Formula, Space group, System, Functional, Remark, Result, experiment
CdMnO2, R-3m, at 5 GPa, r2SCAN, doubtful, density of states within about 0.2 eV of the Fermi level 0.071 states/eV per atom; spin polarisation near the Fermi level 87.45 %, -
NbWS4, Cm, +2.4% biaxial (100) strain at constant perpendicular cell length, r2SCAN+rVV10, -, density of states within about 0.2 eV of the Fermi level 0.388 states/eV per atom, -
Y3Hf3CoHg2, Amm2, -, PBEsol, -, density of states within about 0.2 eV of the Fermi level 1.267 states/eV per atom, -
LuIn3, Pm-3m, -, LDA, -, density of states within about 0.2 eV of the Fermi level 0.415 states/eV per atom, -
Ca2CuO2Cl2 (calcium copper oxychloride), I4/mmm, -, LDA, -, density of states within about 0.2 eV of the Fermi level 0.127 states/eV per atom, -
fcc aluminum, -, -, LDA, -, density of states within about 0.2 eV of the Fermi level 0.369 states/eV per atom; mean Fermi velocity 15.12 10⁵ m/s; shear modulus (Hill average) 36.31 GPa; Young's modulus (Hill average) 95.17 GPa; elastic constant C11 129.1 GPa; elastic constant C12 61.11 GPa, "shear modulus 26.1 GPa, Young's modulus 70 GPa (fcc), C11 107 GPa (fcc, single crystal), C12 61.9 GPa (0 K, adiabatic)"
NiBiSbTe4, -, sheet, PBE, doubtful, density of states within about 0.2 eV of the Fermi level 0.565 states/eV per atom; spin polarisation near the Fermi level -9.19 %, -
NbC (niobium carbide), P-6m2, in the unit cell of NbN, PBE, -, density of states within about 0.2 eV of the Fermi level 0.743 states/eV per atom; mean Fermi velocity 3.987 10⁵ m/s; shear modulus (Hill average) 123.3 GPa; Young's modulus (Hill average) 330.0 GPa; elastic constant C11 563.5 GPa; elastic constant C12 239.3 GPa, "unstrained NbC (Fm-3m): shear modulus 167 GPa (average shear modulus), Young's modulus 580 GPa"
GeSb2Se2Te2, R-3m, at a pressure of 4 GPa, PBE+D3(BJ), -, density of states within about 0.2 eV of the Fermi level 0.438 states/eV per atom, -
AgIn2, R3m, +1.5% [11-20] uniaxial strain, rVV10, "doubtful: the cells may differ in a second way, such as a distortion that only some of them made, so their differences needn't come from the stated change", density of states within about 0.2 eV of the Fermi level 0.388 states/eV per atom, -
half-Heusler MnNiSb, -, -, r2SCAN, -, density of states within about 0.2 eV of the Fermi level 0.284 states/eV per atom; mean Fermi velocity 7.779 10⁵ m/s; spin polarisation near the Fermi level 56.29 %; largest spin moment on one atom 3.946 μB, "ordered moment 3.85 μB (for Mn, XMCD sum rules)"
CaFeCoSb2, I-4m2, -, r2SCAN, not the ground state, density of states within about 0.2 eV of the Fermi level 0.486 states/eV per atom; spin polarisation near the Fermi level -28.16 %; largest spin moment on one atom 2.406 μB, -
NaCl-type lanthanum monotelluride, -, -, r2SCAN, -, density of states within about 0.2 eV of the Fermi level 0.671 states/eV per atom; mean Fermi velocity 6.755 10⁵ m/s, -
TaMoS4, P-6m2, -, r2SCAN+rVV10, -, density of states within about 0.2 eV of the Fermi level 0.373 states/eV per atom, -
CaCu5-type YCo5, -, under biaxial strain of -1.5% in the (0001) plane, vdW-DF-C09, -, density of states within about 0.2 eV of the Fermi level 1.629 states/eV per atom; spin polarisation near the Fermi level -66.63 %; largest spin moment on one atom 1.337 μB, "unstrained YCo5 (CaCu5 type, P6/mmm): ordered moment 1.74 μB (for Co, neutron diffraction)"
GeSb2S4, R-3m, -, PBEsol, -, density of states within about 0.2 eV of the Fermi level 0.380 states/eV per atom, -
YGa3Te4, I422, -, PBE, -, density of states within about 0.2 eV of the Fermi level 0.351 states/eV per atom, -
MoCSi, I4mm, -, PBE, -, density of states within about 0.2 eV of the Fermi level 0.506 states/eV per atom; mean Fermi velocity 4.338 10⁵ m/s, -
ScTaSbP, P-6m2, +1.2% [1-100] uniaxial strain, PBE, -, density of states within about 0.2 eV of the Fermi level 0.396 states/eV per atom, -
Au4InBi, P-6m2, at a pressure of 8 GPa, AM05, -, density of states within about 0.2 eV of the Fermi level 0.317 states/eV per atom, -
Ti3PtSi4, Pm, -, r2SCAN, -, density of states within about 0.2 eV of the Fermi level 0.556 states/eV per atom, -
hcp chromium, -, -, RPBE, -, density of states within about 0.2 eV of the Fermi level 1.601 states/eV per atom; mean Fermi velocity 3.112 10⁵ m/s; energy relative to the bcc structure 397.7 meV/atom, -
Ta4MoC5, R-3m, +1.5% biaxial strain in the (10-10) plane, BLYP, -, density of states within about 0.2 eV of the Fermi level 0.377 states/eV per atom, -
ScNbH2, Pmmm, under biaxial strain of +3.6% in the (100) plane, PBE, -, "density of states within about 0.2 eV of the Fermi level 0.469 states/eV per atom; energy relative to the unstrained cell 22.16 meV/atom; mean in-plane stress, positive in tension 8.261 GPa", -